Co21Cu6Al23Si4 in P-43m, cubic by r²SCAN → rigidity modulus 97 GPa, E-modulus 242 GPa
ScCuSb in F-43m, cubic by r²SCAN → B_0 92 GPa
RbMoO(PO4)Cl in P4/nmm by r2SCAN+U → computed bandgap 2.33 eV
LiGa3Te5 in P213 by r2SCAN+rVV10 → volume per atom 29.2 Å^3/atom
In2Sn4Te in P-3m1, trigonal by r²SCAN → B_0 29 GPa
ε-InSe in P-6m2, hexagonal, (11-24) surface by r2SCAN+rVV10 → γ_surf 0.71 J m-2
Li4WO5 in P-1, triclinic by r²SCAN → volume per atom 8.8 Å^3/atom
Cs2AgAlF6 in Fm-3m by HSE06 → volume per atom 16.9 Å^3/atom
Ti2TaB4Bi in Pmmn by r2SCAN+rVV10 → B_0 111 GPa
BaGd2NiO5 in Immm by r²SCAN → formation energy from the elements -2.99 eV atom⁻¹
NiTc2O8 in P-3c1, trigonal by r2SCAN+U → theoretical specific capacity for lithium insertion 69 mAh/g
LiCuAl2S4 in P-4m2, tetragonal by HSE06 → volume per atom 19.1 Å^3/atom
AlHf6Ge16AsO48 in P1, triclinic, NSP calculation by r²SCAN → volume per atom 13.4 Å^3/atom
Cs2NiTe2S in P1 by r2SCAN+rVV10 → mass density 4.96 g/cc, energy above the lowest-energy combination of other phases 91 meV atom⁻¹, crystal binding energy relative to isolated atoms 3.26 eV atom⁻¹
Zr3N4 in R3m by PBEsol → volume per atom 12.8 Å^3/atom; vs measured: Zr3N4 (I-43d): volume 10.94 Å³/atom (diffraction)
Ta15C16 in Im-3m, cubic by r²SCAN → mass density 13.70 g/cc, crystal binding energy relative to isolated atoms 8.37 eV atom⁻¹, total DOS at the Fermi energy 0.229 per eV per atom